| compound | space group | case | functional | result | measured |
|---|---|---|---|---|---|
| tin molybdenum selenide (SnMoSe4) | P-6m2 | (0001) biaxial strain, ε∥ = -3%, ε⊥ = 0 | rev-vdW-DF2 | mean nearest-neighbour (NN) spacing 2.640 Å; shortest Sn–X distance (X in the first shell) 2.720 Å; first-shell Sn bond distance (max.) 2.720 Å | - |
| zinc-blende GaP | F-43m | - | PET-OMAD-S (machine-learned potential) | volume 20.1 Å^3/atom | volume 20.24 Å³/atom (diffraction) |
| yttrium lutetium oxide (YLuO3) | P2_1/m | - | MACE-MPA-0+D3(BJ) (machine-learned potential) | polycrystalline shear modulus in the Voigt-Reuss-Hill approximation 52.41 GPa; polycrystalline Young's modulus (Hill) 141.7 GPa; polycrystalline Poisson's ratio ν (Hill average) 0.352; aggregate compressional wave velocity VP 5.369 km/s; transverse elastic wave velocity in the polycrystal 2.566 km/s; θD from the mean sound velocity 365.3 K | - |
| cubic Na2WO4 | - | (001) biaxial strain, ε = +2.4% | MACE-MPA-0 (machine-learned potential) | ΔE vs. the undeformed cell 4.373 meV per atom; mean in-plane normal stress in the tension-positive convention 1.878 GPa | - |